Calculated properties

HISS+SOC predicts that TaRuIrCu [Pmmm, #47] has a computed band gap of 0.00 eV.
hybrid DFT (HSE06) predicts that Au6LiAg [Cmmm, #65] (uniaxially strained by +0.75% along [010]) has a computed band gap of 0.00 eV.
HSE03 gives Ca5Pd [P-62m, #189] a computed band gap of 0.00 eV.
Experiment gives PbTe (Fm-3m) a band gap of 0.31 eV (cubic, 298 K). DSH gives rock salt PbTe a computed band gap of 0.99 eV.
MS2 gives MgCu2Se2 [P-3m1, #164] a computed band gap of 0.58 eV.
HSE12 predicts that Ti3CuAl2 [P4/mmm, #123] has a computed band gap of 0.00 eV.
As measured, unstrained Zr2CS (211 MAX phase, hexagonal, P63/mmc) has a band gap of 0 eV (metallic, no gap). HSE03 predicts that Zr2CS MAX phase [P6_3/mmc, #194] (-3% (10-10) biaxial strain) has a computed band gap of 0.00 eV.
DFT (PBEsol) predicts that BeCu2SiS4 [I-42m] (+3% biaxial strain in the (100) plane, other dimensions held) has a computed band gap of 1.29 eV.
hybrid DFT (HSE06) gives TlGaCl6 [R-3, #148] a computed band gap of 2.24 eV.
mTASK gives LiCN [R3m, #160] a computed band gap of 7.22 eV.
DFT (r2SCAN) gives In6GaAlSb8 [R3m, #160] a computed band gap of 0.00 eV.
hybrid DFT (HSE06) predicts that Mn3ReGa4Si4 [I4mm, #107] has a computed band gap of 1.65 eV.
hybrid DFT (HSE06) predicts that Li2InAlS4 [I-42m] has a computed band gap of 3.40 eV.
DFT (PBEsol) gives SnSiO4 [Cmmm, #65] (uniaxially strained by +1% along [001]) a computed band gap of 2.03 eV.
WC gives Sc2BN3 [C2/m] a computed band gap of 0.00 eV.
hybrid DFT (HSE06) predicts that Cd3HgSe4 [Pm-3m, #221] has a computed band gap of 0.00 eV.
PBEsol+DMFT gives Y2TiAlC [P4/mmm, #123] a computed band gap of 0.00 eV.
PBEsol+U gives MgZnGeS4 [I-4, #82] a computed band gap of 2.43 eV.
DFT (LDA) predicts that Ti4Al3 [P6/mmm, #191] has a computed band gap of 0.00 eV.
GW (G0W0@r²SCAN) gives Na2HgSe2 [I4/mmm, #139] (+1.6% (001) biaxial strain) a computed band gap of 2.86 eV.
In experiments on ScVO4 (I41/amd) at ambient pressure, the optical gap is 3.49 eV (77 K, lowest band of the luminescence excitation spectrum). DFT (LDA) predicts that ScVO4 [P2/c, #13] (at 3 GPa) has a computed band gap of 1.82 eV.
HSEsol gives PNO [I2_12_12_1, #24] ((010)-plane biaxial strain: -3%, cell clamped out of plane) a computed band gap of 6.41 eV.
RS-DDH predicts that CaGa2Sb2O7 [R32, #155] has a computed band gap of 5.26 eV.
DFT (PBEsol) gives Ga3AlSb4 [Pm, #6] (remark: doubtful: the gap is so narrow that the bands may be crossed or inverted) a computed band gap of 0.10 eV.